Simulation summary

## hexagonal NiCo₂Fe (space group P6̄m2)
EAM (force field) results
remark: without LO-TO splitting
top optical phonon: 308 cm⁻¹

## trigonal Ga₂NP (space group P3m1)
r2SCAN results
remark: without LO-TO splitting
top optical phonon: 578 cm⁻¹

## diamond cubic silicon
LDA results
remark: without LO-TO splitting
top optical phonon: 520 cm⁻¹
observed: highest zone-centre phonon 520.2 cm⁻¹ (diamond, single crystal, 298 K, Raman scattering)

## tetragonal ZnPb₂Te₃ (space group I4̄m2)
PET-MAD-S 1.6 (machine-learned potential) results
remark: without LO-TO splitting
top optical phonon: 165 cm⁻¹

## orthorhombic Nb₂CN (space group Pmm2), +1% (100) biaxial strain
SevenNet-l3i5 (machine-learned potential) results
remark: without LO-TO splitting
top optical phonon: 587 cm⁻¹

## tetragonal CdGa₂O₄ (cadmium gallate) (space group I4̄)
MACE-MPA-0 (machine-learned potential) results
remark: without LO-TO splitting
top optical phonon: 678 cm⁻¹

## zinc-blende indium phosphide (space group F4̄3m), -1.5% [110] uniaxial strain
GFN1-xTB (tight binding) results
remark: without LO-TO splitting
top optical phonon: 337 cm⁻¹
observed: unstrained InP (zinc blende, F-43m): highest zone-centre phonon 305 cm⁻¹ (single crystal, 300 K, Raman scattering)

## CdI2-type platinum diselenide, -1% [11̄00] uniaxial strain
PBE+D3(BJ) results
remark: without LO-TO splitting
top optical phonon: 218 cm⁻¹

## tetragonal Na₃PS₄ (sodium thiophosphate) (space group P4̄2₁c), at 3 GPa
LDA results
remark: without LO-TO splitting
top optical phonon: 560 cm⁻¹
observed: Na3PS4 (P-421c) at ambient pressure: highest zone-centre phonon 570 cm⁻¹ (powder, 100 K, Raman)

## hexagonal iron selenide
PBE results
remark: without LO-TO splitting
top optical phonon: 201 cm⁻¹

## trigonal tellurium
PET-OMat-S (machine-learned potential) results
remark: doubtful: it relaxed to a cell whose proportions differ from the given one's by over 8%; without LO-TO splitting
top optical phonon: 133 cm⁻¹
observed: highest zone-centre phonon 142 cm⁻¹ (Raman)

## ScAlSb2 (space group P4/mmm)
PBEsol results
remark: without LO-TO splitting
top optical phonon: 239 cm⁻¹